anisotropic Eliashberg theory in r2SCAN gives LaYMg4 (F-43m) a superconducting transition temperature from anisotropic Eliashberg theory with the r2SCAN functional of 3.7 K.

anisotropic Eliashberg theory in r2SCAN gives tetragonal Pd4SrAs2 (P4_2/mnm) a superconducting transition temperature from anisotropic Eliashberg theory with the r2SCAN functional of 0.1 K.

anisotropic Eliashberg theory in r2SCAN gives RbAg2In9 (I41/amd) a superconducting transition temperature from anisotropic Eliashberg theory with the r2SCAN functional of 4.3 K.

anisotropic Eliashberg theory in r2SCAN gives hexagonal Al3TcSm2 (P6_3/mmc) a superconducting transition temperature from anisotropic Eliashberg theory with the r2SCAN functional of 0.0 K.

anisotropic Eliashberg theory in r2SCAN gives MgHf3O (Cmcm) a superconducting transition temperature from anisotropic Eliashberg theory with the r2SCAN functional of 0.3 K.

anisotropic Eliashberg theory in r2SCAN gives orthorhombic Sc2LiO3 (Immm) a superconducting transition temperature from anisotropic Eliashberg theory with the r2SCAN functional of 1.9 K.

anisotropic Eliashberg theory in r2SCAN predicts that orthorhombic CuS has a superconducting transition temperature from anisotropic Eliashberg theory with the r2SCAN functional of 0.0 K. In the lab, CuS (Cmcm) shows a superconducting temperature of 1.6 K.

anisotropic Eliashberg theory in r2SCAN gives tetragonal ThSbTe (P4/nmm) a superconducting transition temperature from anisotropic Eliashberg theory with the r2SCAN functional of 0.1 K.

anisotropic Eliashberg theory in r2SCAN predicts that cubic Ti2C has a superconducting transition temperature from anisotropic Eliashberg theory with the r2SCAN functional of 0.0 K.

anisotropic Eliashberg theory in r2SCAN predicts that orthorhombic V2TaC (Cmcm) has a superconducting transition temperature from anisotropic Eliashberg theory with the r2SCAN functional of 0.0 K.

anisotropic Eliashberg theory in r2SCAN gives orthorhombic HgLa3O2 (Immm) a superconducting transition temperature from anisotropic Eliashberg theory with the r2SCAN functional of 1.0 K.

anisotropic Eliashberg theory in r2SCAN predicts that rhombohedral Tb2SeS (R3m) has a superconducting transition temperature from anisotropic Eliashberg theory with the r2SCAN functional of 0.0 K.

anisotropic Eliashberg theory in r2SCAN gives orthorhombic Hf3CSb (Cmcm) a superconducting transition temperature from anisotropic Eliashberg theory with the r2SCAN functional of 0.2 K.

anisotropic Eliashberg theory in r2SCAN predicts that orthorhombic ZnIr3Sm3 (Cmcm) has a superconducting transition temperature from anisotropic Eliashberg theory with the r2SCAN functional of 2.9 K.

anisotropic Eliashberg theory in r2SCAN gives YCu2Ge2 (I4/mmm) a superconducting transition temperature from anisotropic Eliashberg theory with the r2SCAN functional of 0.0 K.

anisotropic Eliashberg theory in r2SCAN gives Ta3Si2 (P4/mbm) a superconducting transition temperature from anisotropic Eliashberg theory with the r2SCAN functional of 4.2 K.